CuRhSm₂ in P2₁/m, No. 11 by r2SCAN meta-GGA -> volume 22.3 Å^3/atom
CaMn₆O₁₂Si in I4₁/acd, No. 142 by r2SCAN+U -> volume 10.7 Å^3/atom [expt.: volume = 10.52 Å³/atom (diffraction)]
Pt5TlP in P4/mmm by r2SCAN meta-GGA -> volume 16.1 Å^3/atom
AlB₂ in P6/mmm, No. 191 by r2SCAN meta-GGA -> volume 8.5 Å^3/atom
Mg₂O₈Ti₃ in P31c, No. 159 by r2SCAN+rVV10 -> volume 10.8 Å^3/atom
ordered Sc₂Se₀.₅S₂.₅ in C2/m, No. 12 by r2SCAN meta-GGA -> volume 22.2 Å^3/atom
CaV2O6 in C2/m by r2SCANh -> volume 14.1 Å^3/atom
Cu₂SiTe₄Zn in I4̄, No. 82 by r2SCAN meta-GGA -> volume 26.6 Å^3/atom
ScHfN2 in R-3m by r2SCAN meta-GGA -> volume 11.4 Å^3/atom
O₆Os₂Rb in Fd3̄m, No. 227 by r2SCAN meta-GGA -> volume 14.4 Å^3/atom [expt.: volume = 14.37 Å³/atom (300 K, diffraction)]
BaCaO₆Ti₂ in Amm2, No. 38 by HSE06 hybrid DFT -> volume 12.2 Å^3/atom
Ag₂In₂S₃Se in C2, No. 5 by r2SCAN+rVV10 -> volume 25.0 Å^3/atom